At the strained cells' stresses (r²SCAN+rVV10) level, ScIn3S6 (space group R3, #146) shows a longitudinal elastic constant c_l (input to AMSET) of 127 GPa.
At the r²SCAN+rVV10 level, the ordered FeGe0.5Si0.5 (110) surface (space group P4/mmm, #123) (spin-unpolarized) shows a specific surface energy of 1.71 J/m2.
According to Boltzmann equation in PET-MAD, on a structure that the potential relaxed and DFT didn't, SrZnOSe (space group P63mc) (temperature: 300) has an off-diagonal share of the lattice thermal conductivity at room temperature in an MLIP-based BTE calculation of 1.41 %, a proportion of heat-carrying phonon scattering due to 4-phonon interactions at room temperature (Peierls-Boltzmann equation, machine-learning force field) of 9.3 %, a Λ_50 at room temperature (phonon BTE, MLIP) of 19.1 nm, a lattice thermal conductivity along the a axis at room temperature from the Boltzmann transport equation with a machine learning interatomic potential of 5.94 W m-1 K-1, a lattice thermal conductivity along the b axis at room temperature from the Boltzmann transport equation with a machine-learning potential of 5.94 W m-1 K-1 and a phonon thermal conductivity along the c axis at room temperature from the BTE with an ML potential of 3.50 W m-1 K-1.
At the r²SCAN level, Y2B4C (space group Immm, #71) shows an incompressibility of 165 GPa.
At the r²SCAN+rVV10 level, BaZnPF (space group P4/nmm, #129) shows a volume per atom of 20.0 A^3/atom. In the lab, it shows a volume of 20.42 Å³/atom (293 K, diffraction).
According to r²SCAN+DMFT at 600 K with a fixed double counting and no 4f levels on trivalent Ce, Ce2FeRu3 (space group R-3m, #166) has a DMFT absorption coefficient at 5000 nm of 38.3 per μm, a PM-phase bandgap E_g in the DMFT calculation of optical spectra of 0.0 eV, a conductivity spectral weight from 0 to 0.5 eV in DMFT, normalised to its band-theory value of 106 %, a reflectance at a wavelength of 5000 nm from dynamical mean-field theory of 88 % and a flat-surface solar absorptivity calculated by DMFT of 34 %.
According to r²SCAN, a (20-1) slab of ZnNi2O3(O2) (space group C2/m, #12) has a specific surface energy of 0.48 J/m2.
At the r²SCAN level, CaZn7O8 (space group P3m1, #156) shows a ΔE_f of -1.79 eV/atom.
According to HSEsol, defect chalcopyrite cadmium indium telluride has a ΔE_f of -0.47 eV/atom.
According to Boltzmann equation in r²SCAN, with Zr's mass set to 27, Y2ZrO5 (space group Pnma, #62) (temperature: 300, mass of: Zr, mass: 27.0) has a relative coherence contribution to the lattice thermal conductivity at room temperature (BTE, r2SCAN, one element's mass changed) of 12.00 %, a r2SCAN BTE 4ph share of heat-carrying phonon scattering at room temperature with mass substitution on one element of 3.0 %, a mean free path Λ_50 at which the normalized cumulative κ_lat reaches 0.5 (r²SCAN BTE, one element's mass modified, T = 300 K) of 35.3 nm, an a-axis lattice thermal conductivity κ_lat at room temperature with mass substitution on one element (r2SCAN, phonon BTE) of 4.57 W m-1 K-1, a r2SCAN lattice thermal conductivity κ_lat in the b direction at room temperature from the Boltzmann transport equation with one element's mass altered of 7.99 W m-1 K-1 and a lattice thermal conductivity along the c axis at room temperature (BTE, r2SCAN, one element's mass modified) of 4.22 W m-1 K-1.
According to r²SCAN+rVV10, Ba3ZnO4 (space group R-3c, #167) has a G of 36 GPa and an E of 94 GPa.
According to r²SCAN, ZrTaSb (space group I4/mmm, #139) has a G of 47 GPa and an E of 128 GPa.
At the the Bethe-Salpeter equation for an X-ray absorption spectrum (on r²SCAN's bands) level, zircon-type ScPO4 (space group I41/amd) shows a X-ray absorption cross section at the first maximum of the oxygen K edge from the Bethe–Salpeter equation of 1.16 Mb.
According to r²SCAN, the GaGeBr (010) surface (space group Cmcm, #63) has an ionization energy of 4.74 eV.
According to HSEsol, pyrochlore lanthanum stannate has a calculated direct band gap of 4.59 eV, a calculated energy gap including spin-orbit interaction of 4.58 eV, a density of 6.95 g/cc and an energy above the convex hull of competing phases of -120 meV/atom. As measured, it has a band gap of 4.5 eV (pyrochlore) and a band gap of 4.3 eV (pyrochlore).
According to r²SCAN+U, MnInTeO6 (space group Pc, #7) has a MFP above which phonons contribute half of κ_L at room temperature from the Boltzmann transport equation with r²SCAN+U of 46.3 nm and a Γ_4ph/Γ_total of heat-carrying phonons at room temperature (r2SCAN+U, BTE) of 3.8 %.
At the a photodiode's simulation (drift-diffusion, with HSE06's gap and carriers and r²SCAN+rVV10's spectrum) level, Ag2Ga2TeS3 (space group C2) shows an efficiency-bandwidth product of 0.00 GHz.
According to r²SCAN, KSi (potassium monosilicide) (space group I4_1/acd, #142) has a maximum directional lattice thermal conductivity at room temperature from the Boltzmann transport equation with r2SCAN of 0.69 W m-1 K-1.
According to r²SCAN, RbNa2TaO4 (space group I-42m, #121) has a ΔE_f of -2.45 eV/atom.
At the r²SCAN level, NaGdTiO4 (space group Pbcm, #57) shows a calculated bandgap energy of 3.00 eV.
According to r²SCAN, Ca2Au6Ge3 (space group P-62m, #189) has a total magnetic moment per atom of 0.00 μB/atom.
According to r²SCAN, the Sr3PuN4 (101) surface (space group Fmm2, #42) has a specific surface energy of 0.64 J/m2.
According to HSE06+D3, Bi3InTe6 (space group R3m, #160) (remark: without spin-orbit coupling) has a calculated bandgap energy of 0.23 eV.
According to r²SCAN, the D03 Ta3W (210) surface (space group Fm-3m, #225) has a specific surface energy of 3.03 J/m2.